Calculated properties

compound; symmetry; system; functional; remark; volume [A^3/atom]; expt.
tetragonal Pt₃Fe; P4/mmm; -; EAM (force field); -; 13.9; Pt3Fe (Pm-3m): volume = 14.42 Å³/atom (diffraction)
rutile (titania); -; biaxially strained by -1% in the (001) plane; GGA-PBEsol; -; 10.2; unstrained TiO2 (P42/mnm): volume = 10.39 Å³/atom (300 K, diffraction)
Sn; Pm-3m; -; GGA-PBE; -; 30.0; Sn (I41/amd): volume = 27.06 Å³/atom (298 K, diffraction)
ScGaZnO4; R3m; -; SevenNet-0 (machine-learned potential); -; 11.7; -
orthorhombic Mg₃B₅C; Amm2; biaxially strained by +2.4% in the (010) plane; PET-OMAD-S (machine-learned potential); -; 9.5; -
rhombohedral TiZrHfSe₆; R3; -; PBE+D3(BJ); -; 23.0; -
AlN; P63/mmc; -0.75% uniaxial strain along [11-20]; GGA-PBEsol; -; 8.4; unstrained AlN (P63mc): volume = 10.43 Å³/atom (diffraction)
orthorhombic TiZrGe₂; Amm2; -1.5% axial strain in the [100] direction; PET-OMat-S (machine-learned potential); -; 17.8; -
tetragonal ZrTiSr₂O₆; P4/mmm; -; GGA-PBE; -; 13.5; -
scheelite-type silver pertechnetate; -; +3% axial strain in the [001] direction; GGA-PBE; -; 14.6; unstrained AgTcO4 (I41/a): volume = 13.84 Å³/atom (100 K, diffraction)
PbSb2O6; P-31m; +2.4% biaxial strain in the (10-10) plane; PET-OMat-S (machine-learned potential); -; 15.8; unstrained PbSb2O6 (P-31m): volume = 14.54 Å³/atom (diffraction)
cubic Ni₂₀Mn₃P₆; Fm3̄m; -; GGA-PBE; -; 11.6; -
monoclinic Si₂GeO₆; C2; biaxially strained by +3% in the (001) plane; PET-MAD-S 1.6 (machine-learned potential); -; 13.6; -
Sn4S2SeTe; Cmmm; -; PET-OMAD-S (machine-learned potential); -; 26.3; -
monoclinic PtRuGeSi; P2₁; -; GGA-PBE; -; 14.4; -
Ga8Te3Se3S2; Pm; -; SevenNet-l3i5+D3(BJ) (machine-learned potential); -; 26.1; -
orthorhombic CuFeLa₄O₈; Cmmm; biaxially strained by +1.6% in the (010) plane; GGA-PBEsol; -; 14.4; -
Ge2SSe; R-3m; at 2 GPa; r²SCAN; -; 20.1; -
wurtzite SiGe; P63mc; -; GGA-PBE; -; 21.9; -
rhombohedral SnMg₂GeO₆; R3; -; SevenNet-l3i5+D3(BJ) (machine-learned potential); -; 10.5; -
rock-salt GeS; Fm-3m; -; GGA-PBEsol; -; 19.0; GeS (Pnma): volume = 20.48 Å³/atom (diffraction)
Li2Au; I4/mcm; -; SCAN; -; 17.3; -
tetragonal CrRuBa₂O₆; I4/mmm; -; PBE+U; -; 13.1; -
B2 ZnAg; -; biaxially strained by -2.25% in the (001) plane; GGA-PBEsol; -; 15.1; unstrained ZnAg (Pm-3m): volume = 15.72 Å³/atom (diffraction)
tetragonal Pb₂CaBaO₆; P4/mmm; -; MACE-MPA-0 (machine-learned potential); -; 15.8; -
orthorhombic indium sesquioxide; Pnma; -; SevenNet-0 (machine-learned potential); -; 12.9; In2O3 (R-3c): volume = 12.61 Å³/atom (diffraction)
Sn4S7Se; P3m1; +4.5% uniaxial strain along [0001]; PET-OMat-S+D3(BJ) (machine-learned potential); -; 23.9; -
cubic NiCoSi; F4̄3m; -; MACE-MPA-0 (machine-learned potential); -; 13.1; -
SnPtS3Se; P3m1; -2.4% biaxial strain in the (0001) plane; vdW-DF-C09; -; 20.7; -
rock-salt tantalum monocarbide; -; +1.5% axial strain in the [111] direction; GGA-PBE; -; 11.2; unstrained TaC (Fm-3m): volume = 11.04 Å³/atom (diffraction)
Mg5Ge3H; I4/mcm; -; GGA-PBE; -; 17.9; -
hexagonal MoNbS₄; P6̄m2; -; GFN1-xTB (tight binding); doubtful: it relaxed to a cell whose proportions differ from the given one's by over 8%; 17.0; -